Computed values

At the rev-vdW-DF2 level, NbMoTe4 (P-3m1, trigonal) shows a mean atomic volume of 25.9 Å³/atom.
According to hybrid DFT (HSE06), Pd4Cd3 (R-3) has a mean atomic volume of 16.8 Å³/atom.
According to hybrid DFT (HSE06), Ta4TiC5 (R-3m) has a mean atomic volume of 10.8 Å³/atom.
According to PET-OMat-S (machine-learned potential), Ga6NP5 (P3m1, trigonal) ((0001) biaxial strain, ε = +0.5%) has a mean atomic volume of 19.5 Å³/atom.
At the DFT (r2SCAN) level, Fe3Sn (Pm-3n, cubic) shows a mean atomic volume of 14.1 Å³/atom. In experiments on Fe3Sn (P63/mmc), the volume is 13.98 Å³/atom (diffraction).
At the DFT (r2SCAN) level, SnTe (Pm-3m, cubic) shows a mean atomic volume of 29.3 Å³/atom. When SnTe (Fm-3m) is measured, the volume is 31.55 Å³/atom (diffraction).
According to hybrid DFT (HSE06), LiTlTiF6 (P312, trigonal) ((0001) biaxial strain, ε = -1.5%) has a mean atomic volume of 16.1 Å³/atom.
At the DFT-PBEsol level, TiMoAl6 (C2/m, monoclinic) shows a mean atomic volume of 15.1 Å³/atom.
At the DFT (r2SCAN) level, V4CrMn (P4/mmm, tetragonal) ((100) biaxial strain, ε = +2.4%) shows a mean atomic volume of 12.7 Å³/atom.
At the DFT-PBEsol level, YAu2Al2 (I4/mmm, tetragonal) shows a mean atomic volume of 19.3 Å³/atom.
According to MACE-MPA-0 (machine-learned potential), Mg2SnO4 (Cmc21, orthorhombic) has a mean atomic volume of 11.1 Å³/atom.
At the DFT (r2SCAN) level, SbB3N4 (Cm) shows a mean atomic volume of 9.9 Å³/atom.